compound & symmetry & method & cell volume per atom [Å³/atom] & observed \\
\hline
inverse spinel magnesium ferrite & Imma & PBE0 & 10.4 & MgFe2O4 (P4122): volume 9.98 Å³/atom (diffraction) \\
lorandite (TlAsS2) & - & PBE & 29.0 & volume 25.65 Å³/atom (diffraction) \\
Sc5Ge3 & P63/mcm & BEEF-vdW & 20.3 & - \\
double perovskite barium magnesium tungstate & Fm-3m & PBE+D3 & 13.3 & volume 13.32 Å³/atom (diffraction) \\
RbBa2P5O15 & Pc & r2SCAN & 15.3 & volume 14.94 Å³/atom (173 K, diffraction) \\
MnV2O4 & Fd-3m & revPBE & 11.2 & volume 11.04 Å³/atom (diffraction) \\
Ag2MoI4O14 & C2/c & AM05 & 14.7 & volume 14.80 Å³/atom (293 K, diffraction) \\
LaAuSb2 & P4/nmm & BLYP & 28.7 & volume 25.66 Å³/atom (diffraction) \\
C15 HoRh2 & - & revPBE+D3 & 17.0 & volume 17.06 Å³/atom (diffraction) \\
PbFCl-type strontium chloride fluoride & - & optB86b-vdW & 19.6 & volume 19.74 Å³/atom (diffraction) \\
GdMnO3 (gadolinium manganite) & Pnma & r2SCAN & 11.6 & volume 11.59 Å³/atom (diffraction) \\
L21 Ru2TiSi & - & SCAN & 13.1 & - \\